| Compound | Symmetry | System | experiment | Theory | Remark | Result |
|---|---|---|---|---|---|---|
| Ti2PdNiSi4 | Pm | +3.6% uniaxial strain along [001] | - | DFT (PBEsol) | - | average DOS within approximately ±0.2 eV of the Fermi level 0.517 states/eV per atom; strain-induced change in total energy 5.324 meV atom⁻¹; uniaxial stress (tension positive) 3.133 GPa |
| trigonal SiGe | No. 164 | - | - | DFT (PBEsol) | - | electron effective mass m* 0.21 m_0 |
| hexagonal ReMoS<sub>4</sub> | No. 187 | - | - | rVV10 | - | cell volume per atom 18.5 A^3/atom |
| trigonal Al<sub>2</sub>EuSi<sub>2</sub> | No. 164 | - | saturation moment per atom 1.4 μB (single crystal, in a saturating field, 2 K, SQUID magnetisation) | DFT (PBEsol) | - | magnetic moment per atom 1.37 μ_B/atom |
| TaSe<sub>2</sub> | - | two-dimensional crystal | - | DFT-LDA | without LO-TO splitting | highest optical phonon frequency at Γ 271 cm⁻¹ |
| monoclinic MnCa<sub>3</sub>O<sub>4</sub> | No. 12 | - | - | r2SCAN meta-GGA | - | magnetic moment per atom 0.62 μ_B/atom |
| orthorhombic GaCuF<sub>4</sub> | No. 65 | - | - | PW91 | doubtful: it includes the strain energy of another functional's geometry | formation energy -2.00 eV/atom |
| tetragonal SnZrSr<sub>2</sub>O<sub>6</sub> | No. 83 | +1% biaxial strain parallel to (001) | - | DFT (PBE) | - | hole effective mass m<sub>h</sub>* harmonically averaged over directions 1.173 m_0 |
| tetragonal Al<sub>3</sub>PSb<sub>2</sub> | No. 119 | - | - | DFT (PBE) | - | cell volume per atom 26.8 A^3/atom |
| Ba3HfTi2O9 | Amm2 | - | - | optB88-vdW | - | electron effective mass m* 0.85 m_0 |
| monoclinic ZnAg<sub>2</sub>C<sub>4</sub>N<sub>4</sub>S<sub>4</sub> | No. 15 | uniaxial [100] strain of +0.75% | unstrained ZnAg2C4N4S4 (C2/c): volume 19.50 Å³/atom (178 K, diffraction) | PET-OMat-S (machine-learned potential) | - | cell volume per atom 22.5 A^3/atom |
| tetragonal AlGa<sub>2</sub>Y<sub>2</sub>N<sub>5</sub> | No. 119 | - | - | DFT (PBEsol) | - | formation energy -0.96 eV/atom |
| cubic SrTiO3 | Pm-3m | - | - | DFT (PBE) | - | lowest ω<sub>opt</sub>(Γ) (< 0 if imaginary) -119.4 cm⁻¹ |
| MgCdHf2O6 | R3 | - | - | DFT (PBE) | - | theoretical E<sub>g</sub>^dir 3.615 eV |
| tetragonal MnNaP | No. 129 | - | ordered moment 3.63 μB (for Mn, at 15 K, by neutron diffraction) | DFT (PBE) | - | average DOS within approximately ±0.2 eV of the Fermi level 0.515 states/eV per atom; spin polarisation in the vicinity of the Fermi level -33.55 %; largest on-site spin moment 1.415 μB |
| β-Li<sub>3</sub>PO<sub>4</sub> | - | -0.75% biaxial strain parallel to (100) | - | DFT (PBE) | - | strain-induced change in total energy 0.638 meV atom⁻¹; avg. in-plane stress (+ = tension) -1.002 GPa |
| monoclinic Ni<sub>4</sub>Ti<sub>4</sub>GeSi<sub>3</sub> | No. 6 | shear strain of +2.25% between the [010] and [001] directions | - | DFT (PBEsol) | - | average DOS within approximately ±0.4 eV of the Fermi level 0.530 states/eV per atom; strain-induced change in total energy 2.385 meV atom⁻¹; shear stress 2.615 GPa |
| rhombohedral PbSiCSn | No. 160 | - | - | DFT-LDA | - | cell volume per atom 18.8 A^3/atom |
| orthorhombic V<sub>2</sub>TaZrSi<sub>4</sub> | No. 47 | - | - | DFT (PBE) | doubtful: it includes the strain energy of another functional's geometry | formation energy -0.28 eV/atom |
| Sb2Se2Te | - | sheet, -1.5% biaxial strain in its plane | - | r2SCAN meta-GGA | - | theoretical band gap E<sub>g</sub> 1.14 eV |
| monoclinic MoW<sub>2</sub>Ge<sub>2</sub>Si<sub>4</sub> | No. 8 | under uniaxial strain of -4.5% in the [010] direction, other dimensions fixed | - | DFT (PBEsol) | - | mean NN distance 2.567 angstrom; minimum first-shell coordination distance d<sub>min</sub> of Ge 2.602 angstrom; maximum first-shell bond length around germanium 2.672 angstrom |
| orthorhombic TiZrBa<sub>2</sub>O<sub>6</sub> | No. 25 | +0.5% biaxial strain parallel to (010) | - | DFT (PBE) | - | cell volume per atom 14.4 A^3/atom |
| natroxalate (NaCO2) | - | uniaxial [010] strain of +0.5% | - | DFT (PBEsol) | - | static ε<sub>r</sub> 5.8 |
| SiO2 | Cc | -4.5% uniaxial strain along [100], other dimensions held | - | DFT (PBEsol) | - | mean NN distance 1.616 angstrom; minimum first-shell coordination distance d<sub>min</sub> of Si 1.613 angstrom; maximum first-shell bond length around silicon 1.625 angstrom |